Simulation summary

r²SCAN run on SrGa2S4 (space group Fddd) finished: maximum phonon frequency = 409 cm^-1, mean phonon frequency = 210 cm^-1, first-moment Debye temperature = 402 K, largest phonon band gap = 34 cm^-1, vibrational energy at 0 K = 39.0 meV per atom, specific heat capacity at constant volume c_V (T = 298 K) = 0.443 J/(g K)
r²SCAN+U run on FeSnP2O8 (space group P2_1/m, #11) finished: maximum phonon frequency = 1275 cm^-1, highest LO phonon frequency at Γ = 1273 cm^-1, mean phonon frequency = 485 cm^-1, first-moment Debye temperature = 931 K, largest phonon band gap = 196 cm^-1, vibrational energy at 0 K = 90.3 meV per atom
r²SCAN run on copper diphosphide (CuP2) (space group P2_1/c, #14) finished: maximum phonon frequency = 497 cm^-1, mean phonon frequency = 260 cm^-1, first-moment Debye temperature = 499 K, largest phonon band gap = 95 cm^-1, vibrational energy at 0 K = 48.4 meV per atom, specific heat capacity at constant volume c_V (T = 298 K) = 0.512 J/(g K)
r²SCAN+rVV10 run on TiP2O6F2 (space group P-3) finished: maximum phonon frequency = 1276 cm^-1, highest LO phonon frequency at Γ = 1259 cm^-1, mean phonon frequency = 500 cm^-1, first-moment Debye temperature = 959 K, largest phonon band gap = 261 cm^-1, vibrational energy at 0 K = 93.0 meV per atom
r²SCAN run on zinc hexafluorotitanate (ZnTiF6) (space group R-3, #148) finished: maximum phonon frequency = 721 cm^-1, highest LO phonon frequency at Γ = 716 cm^-1, mean phonon frequency = 292 cm^-1, first-moment Debye temperature = 560 K, largest phonon band gap = 97 cm^-1, vibrational energy at 0 K = 54.3 meV per atom
r²SCAN+rVV10 run on Ba2OSe (space group Pnma, #62) finished: maximum phonon frequency = 414 cm^-1, highest LO phonon frequency at Γ = 414 cm^-1, mean phonon frequency = 140 cm^-1, first-moment Debye temperature = 268 K, largest phonon band gap = 0 cm^-1, vibrational energy at 0 K = 26.0 meV per atom
r²SCAN+U run on TiCoCa2O6 (space group P2_1/c, #14) finished: maximum phonon frequency = 784 cm^-1, mean phonon frequency = 353 cm^-1, first-moment Debye temperature = 677 K, largest phonon band gap = 108 cm^-1, vibrational energy at 0 K = 65.6 meV per atom, specific heat capacity at constant volume c_V (T = 298 K) = 0.684 J/(g K)
r²SCAN+rVV10 run on As2Te3O11 (space group P-1) finished: maximum phonon frequency = 893 cm^-1, highest LO phonon frequency at Γ = 893 cm^-1, mean phonon frequency = 377 cm^-1, first-moment Debye temperature = 723 K, largest phonon band gap = 81 cm^-1, vibrational energy at 0 K = 70.1 meV per atom
r²SCAN run on L12-ordered Au3Cu finished: maximum phonon frequency = 183 cm^-1, mean phonon frequency = 95 cm^-1, first-moment Debye temperature = 183 K, largest phonon band gap = 0 cm^-1, vibrational energy at 0 K = 17.8 meV per atom, specific heat capacity at constant volume c_V (T = 298 K) = 0.149 J/(g K)
r²SCAN+rVV10 run on Nb3Te2 (space group I4/mmm, #139) finished: maximum phonon frequency = 270 cm^-1, mean phonon frequency = 150 cm^-1, first-moment Debye temperature = 287 K, largest phonon band gap = 26 cm^-1, vibrational energy at 0 K = 27.8 meV per atom, specific heat capacity at constant volume c_V (T = 298 K) = 0.223 J/(g K)
r²SCAN+rVV10 run on Sr3Te2Se (space group P-3m1, #164) finished: maximum phonon frequency = 181 cm^-1, highest LO phonon frequency at Γ = 181 cm^-1, mean phonon frequency = 105 cm^-1, first-moment Debye temperature = 201 K, largest phonon band gap = 0 cm^-1, vibrational energy at 0 K = 19.5 meV per atom
r²SCAN run on Pt2CaSr7O12 (space group R32, #155) finished: maximum phonon frequency = 598 cm^-1, highest LO phonon frequency at Γ = 598 cm^-1, mean phonon frequency = 286 cm^-1, first-moment Debye temperature = 549 K, largest phonon band gap = 17 cm^-1, vibrational energy at 0 K = 53.3 meV per atom
r²SCAN run on Nb3CaO6 (space group Immm, #71) (remark: may be too low, without LO-TO splitting) finished: maximum phonon frequency = 668 cm^-1
r²SCAN+U run on NiBaTeO6 (space group P312, #149) finished: maximum phonon frequency = 706 cm^-1, highest LO phonon frequency at Γ = 705 cm^-1, mean phonon frequency = 389 cm^-1, first-moment Debye temperature = 747 K, largest phonon band gap = 123 cm^-1, vibrational energy at 0 K = 72.4 meV per atom
r²SCAN run on Ca5Si2N6 (space group C2/m, #12) finished: maximum phonon frequency = 907 cm^-1, highest LO phonon frequency at Γ = 907 cm^-1, mean phonon frequency = 389 cm^-1, first-moment Debye temperature = 746 K, largest phonon band gap = 33 cm^-1, vibrational energy at 0 K = 72.4 meV per atom
r²SCAN run on Be2Ge2AsP3 (space group C2, #5) finished: maximum phonon frequency = 607 cm^-1, highest LO phonon frequency at Γ = 607 cm^-1, mean phonon frequency = 319 cm^-1, first-moment Debye temperature = 613 K, largest phonon band gap = 118 cm^-1, vibrational energy at 0 K = 59.4 meV per atom
r²SCAN run on Al5Co2 (space group P6_3/mmc, #194) finished: maximum phonon frequency = 475 cm^-1, mean phonon frequency = 268 cm^-1, first-moment Debye temperature = 513 K, largest phonon band gap = 19 cm^-1, vibrational energy at 0 K = 49.8 meV per atom, specific heat capacity at constant volume c_V (T = 298 K) = 0.596 J/(g K); vs experiment: Debye temperature 601 K (single crystal, calorimetric, relaxation calorimetry)
r²SCAN run on Nb5Ge3 (space group I4/mcm) finished: maximum phonon frequency = 319 cm^-1, mean phonon frequency = 193 cm^-1, first-moment Debye temperature = 370 K, largest phonon band gap = 0 cm^-1, vibrational energy at 0 K = 35.9 meV per atom, specific heat capacity at constant volume c_V (T = 298 K) = 0.271 J/(g K)
r²SCAN run on infinite-layer CuCaO2 (remark: may be too low, without LO-TO splitting) finished: maximum phonon frequency = 631 cm^-1
r²SCAN run on MnCu4Si2S7 (space group C2, #5) finished: maximum phonon frequency = 554 cm^-1, highest LO phonon frequency at Γ = 550 cm^-1, mean phonon frequency = 239 cm^-1, first-moment Debye temperature = 458 K, largest phonon band gap = 47 cm^-1, vibrational energy at 0 K = 44.4 meV per atom
r²SCAN+rVV10 run on SnBaS2 (space group Pm, #6) finished: maximum phonon frequency = 339 cm^-1, highest LO phonon frequency at Γ = 337 cm^-1, mean phonon frequency = 147 cm^-1, first-moment Debye temperature = 283 K, largest phonon band gap = 33 cm^-1, vibrational energy at 0 K = 27.4 meV per atom; vs experiment: SnBaS2 (monoclinic, P21/c): Debye temperature 198 K (powder, calorimetric, heat capacity)
r²SCAN run on MgCr2Se4 (space group Fd-3m) finished: maximum phonon frequency = 315 cm^-1, highest LO phonon frequency at Γ = 304 cm^-1, mean phonon frequency = 188 cm^-1, first-moment Debye temperature = 361 K, largest phonon band gap = 14 cm^-1, vibrational energy at 0 K = 35.0 meV per atom
r²SCAN+rVV10 run on Sr2CaMgSe4 (space group P2/m) finished: maximum phonon frequency = 272 cm^-1, highest LO phonon frequency at Γ = 272 cm^-1, mean phonon frequency = 137 cm^-1, first-moment Debye temperature = 262 K, largest phonon band gap = 0 cm^-1, vibrational energy at 0 K = 25.4 meV per atom
r²SCAN+rVV10 run on InCdSbSe (space group R3m, #160) (remark: may be too low, without LO-TO splitting) finished: maximum phonon frequency = 207 cm^-1